Calculated properties

NaAs3 (space group R-3m, #166) by PBEsol → volumetric mass density 3.109 g/cm³, average nearest-neighbor distance 2.444 Å, lattice constant a 5.148 Å, cell parameter along the c axis 17.30 Å, average distance from the As site to its first coordination shell 2.245 Å
Ga3Co (space group P4/mmm, #123) by PBEsol → volumetric mass density 7.708 g/cm³, average nearest-neighbor distance 2.533 Å, lattice constant a 2.721 Å, cell parameter along the c axis 7.799 Å, average distance from the Ga site to its first coordination shell 2.822 Å
Pt4LuY3Sb4 (space group P-43m, #215) by PBEsol → volumetric mass density 10.29 g/cm³, average nearest-neighbor distance 2.809 Å, lattice constant a 6.510 Å, mean interatomic distance between yttrium and its 4 nearest neighbouring atoms 2.828 Å, mean interatomic distance between lutetium and its 4 nearest neighbouring atoms 2.790 Å
VWC2 (space group P-4m2, #115) by r2SCAN → volumetric mass density 8.887 g/cm³, average nearest-neighbor distance 1.980 Å, lattice constant a 3.249 Å, cell parameter along the c axis 4.581 Å, mean V-site bond distance (CN = 4) 1.972 Å
Heusler AlNi2Hf by PBEsol → volumetric mass density 9.845 g/cm³, average nearest-neighbor distance 2.605 Å, lattice constant a 6.017 Å, mean Ni-site bond distance (CN = 8) 2.605 Å; vs observed: a = 6.08 Å
Cr3Si-type PtV3 by PBEsol → volumetric mass density 10.75 g/cm³, average nearest-neighbor distance 2.447 Å, lattice constant a 4.754 Å, mean V-site bond distance (CN = 14) 2.762 Å; vs observed: a = 4.808 Å (cubic)
zinc blende ZnS by PBEsol → volumetric mass density 4.205 g/cm³, average nearest-neighbor distance 2.321 Å, lattice constant a 5.359 Å, mean S-site bond distance (CN = 4) 2.321 Å; vs observed: density 4.09 g/cm³ (sphalerite), a = 5.409 Å (cubic)
Ta2NbCN2 (space group P-6m2, #187) by PBEsol → volumetric mass density 12.64 g/cm³, average nearest-neighbor distance 2.216 Å, lattice constant a 2.961 Å, cell parameter along the c axis 8.559 Å, mean Ta-site bond distance (CN = 6) 2.233 Å
MoTa3 (space group P4/mmm, #123) by PBEsol → volumetric mass density 15.62 g/cm³, average nearest-neighbor distance 2.804 Å, lattice constant a 4.582 Å, cell parameter along the c axis 3.234 Å, mean Ta-site bond distance (CN = 8) 2.804 Å
ScIn3N4 (space group Pm-3m) by PBEsol → volumetric mass density 7.532 g/cm³, average nearest-neighbor distance 2.307 Å, lattice constant a 4.614 Å, mean interatomic distance between scandium and its 6 nearest neighbouring atoms 2.307 Å, mean interatomic distance between indium and its 6 nearest neighbouring atoms 2.307 Å
KAs4O6Br (space group P6/mmm, #191) by r2SCAN → volumetric mass density 3.941 g/cm³, average nearest-neighbor distance 2.065 Å, lattice constant a 5.272 Å, cell parameter along the c axis 9.009 Å, mean Br-site bond distance (CN = 24) 3.729 Å; vs observed: a = 5.26, c = 8.97 Å (diffraction)
B1 potassium fluoride, biaxially strained by +1% in the (001) plane by PBEsol → volumetric mass density 2.538 g/cm³, average nearest-neighbor distance 2.644 Å, shortest K nearest-neighbour distance 2.644 Å, first-shell K bond distance (max.) 2.681 Å, strain along the (001) plane normal -0.410 %; vs observed: unstrained KF (B1, Fm-3m): density 2.49 g/cm³
cubic zirconium(III) nitride, +1.5% [110] uniaxial strain by PBEsol → volumetric mass density 7.364 g/cm³, average nearest-neighbor distance 2.272 Å, shortest N nearest-neighbour distance 2.272 Å, first-shell N bond distance (max.) 2.285 Å, mean transverse normal strain -0.438 %; vs observed: unstrained ZrN (fcc, Fm-3m): density 7.32 g/cm³
GaPbSiH (space group P3m1, #156) by PBEsol → volumetric mass density 7.143 g/cm³, average nearest-neighbor distance 2.091 Å, lattice constant a 4.126 Å, cell parameter along the c axis 4.824 Å, mean Pb-site bond distance (CN = 3) 2.439 Å
AlScP2 (space group P-4m2, #115) by PBEsol → volumetric mass density 2.426 g/cm³, average nearest-neighbor distance 2.426 Å, lattice constant a 3.951 Å, cell parameter along the c axis 5.871 Å, mean P-site bond distance (CN = 4) 2.463 Å
GaSbBP3 (space group P3m1, #156) by PBEsol → volumetric mass density 4.249 g/cm³, average nearest-neighbor distance 2.199 Å, lattice constant a 3.458 Å, cell parameter along the c axis 11.14 Å, mean Sb-site bond distance (CN = 4) 2.775 Å
ordered Al0.25Ga0.75Sb (space group P-43m, #215) by PBEsol → volumetric mass density 5.225 g/cm³, average nearest-neighbor distance 2.651 Å, lattice constant a 6.126 Å, mean interatomic distance between gallium and its 4 nearest neighbouring atoms 2.649 Å, mean interatomic distance between aluminum and its 4 nearest neighbouring atoms 2.662 Å
BaSiF6 (space group R-3m) by r2SCAN → volumetric mass density 4.463 g/cm³, average nearest-neighbor distance 1.834 Å, lattice constant a 7.183 Å, cell parameter along the c axis 6.979 Å, mean Si-site bond distance (CN = 6) 1.699 Å; vs observed: density 4.279 g/cm³ (listed as specific gravity), a = 7.185, c = 7.01 Å
ZrGeC2 (space group R3m, #160) by r2SCAN → volumetric mass density 5.440 g/cm³, average nearest-neighbor distance 2.050 Å, lattice constant a 3.403 Å, cell parameter along the c axis 17.16 Å, mean Ge-site bond distance (CN = 4) 2.048 Å
Cs2IBr (space group P4/mmm) by PBEsol → volumetric mass density 4.624 g/cm³, average nearest-neighbor distance 3.806 Å, mean interatomic distance between bromine and its 8 nearest neighbouring atoms 3.806 Å, mean interatomic distance between iodine and its 8 nearest neighbouring atoms 3.806 Å
B2 MgLa (space group Pm-3m, #221) by r2SCAN → volumetric mass density 4.312 g/cm³, average nearest-neighbor distance 3.443 Å, lattice constant a 3.976 Å, mean Mg-site bond distance (CN = 8) 3.443 Å; vs observed: a = 3.965 Å (CsCl type, 298 K)
RuO2 (space group P42/mnm) by PBEsol → volumetric mass density 7.160 g/cm³, average nearest-neighbor distance 1.934 Å, lattice constant a 4.466 Å, cell parameter along the c axis 3.094 Å, mean Ru-site bond distance (CN = 6) 1.960 Å; vs observed: density 6970 kg/m³ (tetragonal, 298 K), a = 4.51, c = 3.11 Å (tetragonal)
BeH2 (beryllium dihydride) (space group P42/mnm, #136) by PBEsol → volumetric mass density 1.098 g/cm³, average nearest-neighbor distance 1.566 Å, lattice constant a 3.807 Å, cell parameter along the c axis 2.303 Å, mean Be-site bond distance (CN = 6) 1.587 Å; vs observed: BeH2 (amorphous): density 0.65 g/cm³ (298 K)
YB2 (yttrium diboride) (space group I4/mmm, #139) by r2SCAN → volumetric mass density 3.865 g/cm³, average nearest-neighbor distance 1.886 Å, lattice constant a 3.756 Å, cell parameter along the c axis 6.732 Å, average distance from the B site to its first coordination shell 1.528 Å; vs observed: YB2 (AlB2 type, P6/mmm): density 5.05 g/cm³ (calculated from lattice parameters)
rock salt magnesium selenide, +1.5% [110] uniaxial strain by PBEsol → volumetric mass density 4.204 g/cm³, average nearest-neighbor distance 2.716 Å, shortest Se nearest-neighbour distance 2.716 Å, first-shell Se bond distance (max.) 2.741 Å, mean transverse normal strain -0.333 %; vs observed: unstrained MgSe (rock salt, Fm-3m): density 4.2 g/cm³
L12 InPt3 by PBEsol → volumetric mass density 18.26 g/cm³, average nearest-neighbor distance 2.823 Å, lattice constant a 3.993 Å, mean Pt-site bond distance (CN = 12) 2.823 Å; vs observed: density 18.33 g/cm³ (yixunite, given as specific gravity), a = 3.988 Å (diffraction)
cubic CaNaF3 by r2SCAN → volumetric mass density 2.354 g/cm³, average nearest-neighbor distance 2.378 Å, lattice constant a 4.391 Å, mean Na-site bond distance (CN = 12) 3.105 Å
Cu2TaTi (space group Pmmm, #47) by PBEsol → volumetric mass density 10.49 g/cm³, average nearest-neighbor distance 2.675 Å, lattice constant a 2.736 Å, lattice parameter b 3.820 Å, cell parameter along the c axis 5.390 Å, mean Ta-site bond distance (CN = 12) 2.718 Å
2H-silver indium oxide by PBEsol → volumetric mass density 7.213 g/cm³, average nearest-neighbor distance 2.090 Å, lattice constant a 3.286 Å, cell parameter along the c axis 12.54 Å, mean In-site bond distance (CN = 6) 2.181 Å
ScP2 (space group P6/mmm, #191) by r2SCAN → volumetric mass density 3.558 g/cm³, average nearest-neighbor distance 2.533 Å, lattice constant a 4.049 Å, cell parameter along the c axis 3.514 Å, mean P-site bond distance (CN = 3) 2.338 Å
MoAg (space group Pmma) by PBEsol → volumetric mass density 10.71 g/cm³, average nearest-neighbor distance 2.662 Å, lattice constant a 4.586 Å, lattice parameter b 2.662 Å, cell parameter along the c axis 5.175 Å, mean Ag-site bond distance (CN = 12) 2.833 Å
fluorite-type lutetium dihydride, biaxially strained by +1.5% in the (001) plane by PBEsol → volumetric mass density 9.488 g/cm³, average nearest-neighbor distance 2.159 Å, shortest H nearest-neighbour distance 2.159 Å, first-shell H bond distance (max.) 2.159 Å, strain along the (001) plane normal -1.323 %; vs observed: unstrained LuH2 (fluorite, Fm-3m): density 9.22 g/cm³